DFT results

Formula & Symmetry & System & Theory & Calculated minimum vertical band gap [eV] & experimental value \\
\hline
SnZnCl$_6$ & R$\bar{3}$ & - & LDA & 1.658 & - \\
MgCs$_2$SiS$_4$ & I$\bar{4}$2m & - & HSE06 & 4.501 & - \\
SnSi$_{11}$ & Pmm2 & - & HSE06 & 0.882 & - \\
AlCd$_2$LiO$_4$ & I$\bar{4}$2m & with the lattice vectors of LiZn$_2$AlO$_4$ & PBEsol & 1.448 & - \\
B7N5P2 & I-4m2 & at 5 GPa & HSE06 & 2.010 & - \\
MgWS4 & C2/c & - & HSE06 & 1.389 & - \\
half-Heusler MgNaP & - & - & WC & 1.526 & - \\
theta-Al$_2$O$_3$ & C2/m & - & r²SCAN+rVV10 & 5.853 & Al2O3 (α, R-3c): band gap 8.8 eV (300 K) \\
ordered Mg$_{0.25}$Cd$_{0.75}$Se$_{0.25}$Te$_{0.75}$ & Pmm2 & under uniaxial strain of +2% in the [010] direction & r2SCAN & 1.369 & - \\
CdCaAsH & P6$_3$mc & - & B1WC & 2.068 & - \\
CsGaCdBr6 & P312 & - & DD-r²SCANH & 5.326 & - \\
ScInSeTe$_2$ & R$\bar{3}$m & with the lattice vectors of BiScSeTe$_2$ & HSE06 & 1.491 & - \\
In$_3$AgP$_2$Se$_2$ & P$\bar{4}$m2 & - & HSEsol & 0.814 & - \\
K2PI5 & I4mm & - & r2SCAN & 2.181 & - \\
Al$_6$P$_2$As$_3$Sb & P$\bar{4}$m2 & - & PBEsol & 0.894 & - \\
In4Al2PSb5 & P3m1 & on the lattice of In4Al2PAs5 & HSE06 & 0.295 & - \\
TiO$_2$-II & Pbcn & - & DD-RSH-CAM & 5.206 & TiO2 (anatase, I41/amd): smallest direct gap 3.98 eV (experiment quoted from earlier work) \\
BiRbSeTe & R3m & - & HSE06 & 1.933 & - \\
Zn3S2Se & Cmc21 & - & HSE06 & 3.004 & - \\
MgO & Fm$\bar{3}$m & uniaxial ε_[001] = +2%, ε$_⊥$ = 0 & GW (G0W0 from HSE06) & 7.910 & unstrained MgO (Fm-3m): band gap 7.8 eV (direct) \\
hexagonal LiO & P6$_3$/mmc & - & HSE06 & 4.450 & optical gap 3.0 eV (powder, 295 K, UV/Vis diffuse reflectance) \\
B$_2$NP & P3m1 & under 4 GPa pressure & HSE06 & 1.929 & - \\
GaB$_2$N$_2$P & I$\bar{4}$m2 & biaxial ε$_∥$ = -1%, (110) plane & TASK & 1.389 & - \\
Bi$_2$CdSr$_2$ & Cmc2$_1$ & - & TASK & 0.939 & - \\